First-principles data

In3Al2As4Sb [No. 44] by r²SCAN => conduction-band effective mass 0.06 m₀
Ni-Fe compound Ni3Fe [No. 123] by HSE12s => DOS near E_F (about ±0.2 eV) 0.402 states/eV per atom, spin polarisation in the vicinity of the Fermi level -50.19 %, largest local magnetic moment (spin contribution) 3.443 μB; vs experiment: Ni3Fe (Pm-3m): ordered moment = 2.75 μB (for Fe, neutron diffraction)
SrNi2ZnF8 (strontium nickel zinc fluoride) [No. 65], (010)-oriented surface, 10.5 Å film by WC => theoretical band gap 0.5 eV
Cu5Zn2Al, (100) film, about 7 Å thick ({110} on the underlying tetragonal axes), with In for the outermost Al by r²SCAN => theoretical band gap 0.0 eV
Ba-Mg-Cu compound BaMgCu [No. 129], (100)-oriented surface, 6.5 Å film by GGA-PBEsol => surface energy γ 0.7 J/m^2
Sc3MnNi2 [P4/mmm], (110) surface, 8.8 Å film by HSE => magnetic moment per atom 0.6 Bohr magnetons per atom
In4N2PAs [No. 111], Si at the P position (Si_P), 1 in 4 by r²SCAN => substitution energy 1.9 eV
Ba-Pt-Zn compound BaPt2Zn4 [No. 136] by r²SCAN => DOS near E_F (about ±0.4 eV) 0.277 states/eV per atom
In3GaP3Sb [No. 38], neutral P-on-Ga antisite defect (P_Ga), 32-atom cell by DD-PBE0 (remark: doubtful) => cell spin magnetic moment 0.500 μB, largest local magnetic moment (spin contribution) 0.095 μB
Cd4ZnS4Te [No. 160], Au at the Cd position (Au_Cd) (site 4 of 4), 1 in 16 by GGA-PBEsol (remark: doubtful) => cell spin magnetic moment 0.278 μB, largest local magnetic moment (spin contribution) 0.029 μB
Ca4Ag3Ge (calcium silver germanide) [No. 166], Bi at the Ge position (Bi_Ge), 1 in 4 by r²SCAN => lattice parameter along the a axis 5.176 Å, cell length c 25.89 Å, ⟨d_NN⟩ (dopant site, 8-fold coordination) 3.261 Å, volumetric strain based on volume per atom 1.943 %
Rb3K2AuBi2 [R-3m], neutral Rb-on-Au antisite, 32-atom cell by GW (G0W0 from r²SCAN) => theoretical widest band gap in the vicinity of the Fermi level 0.721 eV, theoretical E_gap (HOMO-LUMO) 0.721 eV
CdHg3Se3Te [No. 160] by r²SCAN => polycrystalline shear modulus in the Voigt-Reuss-Hill approximation 13.32 GPa, Hill-averaged Young's modulus 36.51 GPa, elastic constant C11 68.75 GPa, elastic constant C12 37.25 GPa, elastic constant C13 34.34 GPa, elastic constant C33 74.23 GPa
Ru-Ni-Al compound Ru2Ni3Al5 [No. 65], (100)-oriented surface, 8.1 Å film by r²SCAN => workfunction 4.9 eV
VO (vanadium oxide) [No. 129], (100)-oriented surface, 9.8 Å film by GGA-PBEsol => DOS near E_F (about ±0.2 eV) 0.428 states/eV per atom
SrTi2O5 (strontium titanium oxide) [No. 5], neutral vacant O site (Va_O) (site 5 of 8), 48-atom cell, from the pure elements by r²SCAN => formation energy 5.9 eV
Ni-Co-Pd-Pt compound Ni2Co4PdPt [No. 6] by HSE12s => DOS near E_F (about ±0.4 eV) 0.260 states/eV per atom, spin polarisation in the vicinity of the Fermi level 6.56 %, largest local magnetic moment (spin contribution) 2.358 μB
BaCoNiP2 (barium cobalt nickel phosphide) [No. 119] by HSE => DOS near E_F (about ±0.2 eV) 0.560 states/eV per atom
Mn-Au-Al compound Mn2Au3Al [No. 99], (110)-oriented surface, 9.5 Å film by HSE => magnetic moment per atom 1.5 Bohr magnetons per atom
Hf-Ti-Al compound HfTi2Al4 [No. 139], (101)-oriented surface, 12.4 Å film by HISS => workfunction 4.5 eV
HfGeO4 [P4/nbm], (100) surface, 12.7 Å film by SevenNet-0 (machine-learned potential) => surface energy γ 0.9 J/m^2
GaAlNAs(100) surface [No. 31], 5.2 Å film by r²SCAN+D4 => electron affinity χ 4.1 eV
Mg6CrNiO8 (magnesium chromium nickel oxide) [No. 123], neutral vacant O site (Va_O) (next to 4 Mg and 2 Ni), 32-atom cell, from the pure elements by GGA-PBEsol => formation energy 4.8 eV
Ti-Ta-Co compound Ti3TaCo8 [No. 115] by r²SCAN (remark: doubtful) => DOS near E_F (about ±0.4 eV) 1.152 states/eV per atom, spin polarisation in the vicinity of the Fermi level -23.93 %, largest local magnetic moment (spin contribution) 1.315 μB